Calculations on the Hf-Pb compound Hf₅Pb [Cmmm, no. 65] (constrained to the Nb₅Pb lattice) with HSE yield a calculated band gap of 0.00 eV. With HSE, we obtain for CuNbO3 [R-3] a calculated band gap of 2.37 eV. When CuNbO3 (C2/m) is measured, the band gap is 2.0 eV. Calculations on the Th-Bi compound ThBi [P6₃/mmc, no. 194] with SOGGA11 yield a calculated band gap of 0.00 eV. Calculations on the Ni-Cu-Al compound NiCuAl [Imma, no. 74] (P = 6 GPa) with DFT-LDA yield a calculated band gap of 0.00 eV. With PBEsol+D3(BJ), we obtain for BaCdPF [P4/nmm] a calculated band gap of 1.12 eV. Calculations on magnesium cadmium telluride (MgCd₃Te₄) [Pc, no. 7] with HSE yield a calculated band gap of 1.89 eV. With HSE06@PBE, we obtain for magnesium zinc oxide (MgZnO₂) [Cm, no. 8] (+1.6% biaxial strain in (001), no Poisson relaxation) a calculated band gap of 3.54 eV. In experiments on MgZnO2 (alloy, P63mc), the band gap is 4.5 eV (film). With DFT-LDA, we obtain for GeSiC [P3̄m1, no. 164] a calculated band gap of 0.00 eV. Calculations on zirconium niobium germanide (ZrNbGe₂) [P6̄m2, no. 187] (P = 5 GPa) with r²SCAN yield a calculated band gap of 0.00 eV. With PBE0, we obtain for sodium nickel chromium fluoride (Na₂NiCrF₇) [Imma, no. 74] (-1.5% biaxial strain parallel to (001)) a calculated band gap of 6.10 eV. With revPBE0, we obtain for potassium lithium gallium fluoride (K₂LiGaF₆) [Fm3̄m, no. 225] a calculated band gap of 9.74 eV. Calculations on LaYTa2O8 [P2] (+3.6% shear strain between [010] and [001]) with GGA-PBEsol yield a calculated band gap of 3.90 eV. Calculations on C₈H₁₀P₂ [P2₁/c, no. 14] (P = 1 GPa) with HSE06+D3(BJ) yield a calculated band gap of 4.31 eV. With HSE, we obtain for Hg₂Cd₅S₄Se₃ [R3m, no. 160] a calculated band gap of 0.88 eV. Calculations on titanium vanadium nitride (TiV₂N) [P4/nmm, no. 129] (constrained to the ZrV₂N lattice) with HSE yield a calculated band gap of 0.00 eV. With DD-r²SCANH, we obtain for mercury cadmium sulfide (HgCd₃S₄) [R3m, no. 160] (constrained to the HgZn₃S₄ lattice) a calculated band gap of 2.07 eV.